compound & space group & theory & result & expt. \\
\hline
Hf$_5$Sn$_2$Se$_{12}$ & C2/m & HSE & calculated least direct gap 1.43 eV & - \\
BaCdOTe & P6$_3$mc & HSEsol & calculated least direct gap 2.49 eV; density 5.98 g/cm³; energy above competing phases -50 meV/atom & - \\
cubic perovskite LaScO$_3$ & Pm$\bar{3}$m & HSE & calculated least direct gap 4.19 eV & LaScO3 (Pnma): band gap 6.0 eV (onset of optical conductivity) \\
tetragonal perovskite KMnF$_3$ & I4/mcm & r2SCAN+U & calculated least direct gap 4.26 eV & - \\
Al4SiC4 & P63mc & HSE & calculated least direct gap 2.66 eV & smallest direct gap 3.2 eV (hexagonal wurtzite-type Al4SiC4, phase modulated spectroscopic ellipsometry) \\
K$_2$HgSn & Cmcm & HSE & calculated least direct gap 0.54 eV & - \\
SnCl$_2$ & Amm2 & HSE & calculated least direct gap 3.73 eV & SnCl2 (Pnma): band gap 3.9 eV (300 K, diffuse reflectance) \\
Cs$_2$VCl$_6$ & I4/mmm & r2SCAN+U+rVV10 & calculated least direct gap 1.01 eV & - \\
Pb$_4$SiO$_4$Br$_4$ & P2$_1$/c & HSE & calculated least direct gap 4.05 eV & - \\
Th$_2$(CN$_2$)N$_2$ & P$\bar{1}$ & HSE & calculated least direct gap 3.23 eV & - \\
Rb$_2$KScF$_6$ & R3 & HSE & calculated least direct gap 8.60 eV & - \\
Ba$_2$PCl & R$\bar{3}$m & r2SCAN+rVV10 & calculated least direct gap 1.33 eV & - \\
FeTa2Se6 & P-31m & HSE & calculated least direct gap 0.51 eV & - \\
LiZnIn3P4 & P-4m2 & HSE & calculated least direct gap 1.48 eV & - \\
zinc-blende BeTe & - & HSE & calculated least direct gap 4.47 eV & smallest direct gap 4.1 eV (zinc blende, 300 K, optical reflection) \\
Li$_4$SiO$_4$ & Cmcm & HSE & calculated least direct gap 7.35 eV & - \\
CsB2F7 & P1 & GGA-PBE & calculated least direct gap 7.56 eV & - \\
KMnO2 & P21/m & r2SCAN+rVV10 & calculated least direct gap 2.29 eV & - \\
Ba2MnTcO6 & R-3m & r2SCAN+U & calculated least direct gap 1.80 eV & - \\
Li2SiF6 & P42/mnm & HSE & calculated least direct gap 10.70 eV; density 2.97 g/cm³; energy above competing phases 6 meV/atom & Li2SiF6 (hexagonal, P321): density 2.8 g/cm³ \\
Na$_2$Mn(SO$_4$)F$_2$ & P2$_1$/m & r²SCAN & calculated least direct gap 3.64 eV & - \\
Rb3Mg2HgBi3 & Pmmn & HSE & calculated least direct gap 0.40 eV & - \\
NiGeAs2O6 & R3 & HSE & calculated least direct gap 4.40 eV & - \\
KTiNbO$_5$ & Pnma & r2SCAN+rVV10 & calculated least direct gap 3.45 eV & band gap 3.6 eV (powder) \\